DFT results

At the r²SCAN level, Au2TiIn (Fm-3m) shows a cell volume per atom of 18.1 Å³/atom. When it is measured, the volume is 17.38 Å³/atom (diffraction). At the r²SCAN level, NaRa2CuO4 (I4/mmm) shows a magnetic moment per atom of 0.00 Bohr magnetons per atom. At the r2SCAN+rVV10 level, NbI4 (P21/c) shows a magnetic moment per atom of 0.00 Bohr magnetons per atom. According to GGA-PBE, K2TaWO6 (Fm-3m) has a calculated energy band gap of 0.00 eV. According to r2SCAN+rVV10, BaAgO2(NO3) (C2221) has a mass density of 4.68 g cm⁻³, a decomposition energy (negative if stable) of 59 meV atom⁻¹ and an atomization energy per atom of 4.18 eV/atom. According to HSE06, Nd3GaO6 (Cmc21) (remark: 4f levels left out) has a calculated energy band gap of 5.32 eV. At the GGA-PBEsol level, Na2S2O7 (C2) shows a cell volume per atom of 13.7 Å³/atom. When Na2S2O7 (P-1) is measured, the volume is 12.47 Å³/atom (diffraction). At the HSE06 level, Mg2Be2TeSe3 (C2) shows a cell volume per atom of 22.7 Å³/atom. According to r²SCAN, Sr3CrOsO7 (I4mm) has a cell volume per atom of 12.9 Å³/atom. At the r²SCAN level, LuSbO4 (P2/c) shows a magnetic moment per atom of 0.00 Bohr magnetons per atom. At the r2SCAN+rVV10 with independent particles and HSE06's gap, where absorption reaches 1 per μm level, NaAgHgO2 (Cc) (gap: HSE06, wavelength: 589, thickness: 500) (remark: by direct transitions alone, 0.46 eV above the indirect gap) shows an E(α = 1 μm⁻¹) of 1.85 eV. According to r2SCAN+U, MgVCl4 (P2/m) has a cell volume per atom of 23.8 Å³/atom.